Simulation summary

Measurements on ZnGeN2 (Pna21) find a volume of 11.40 Å³/atom (diffraction). zinc germanium nitride (ZnGeN2) (R-3m) was studied in r2SCAN, where its volume equals 9.5 Å³ per atom.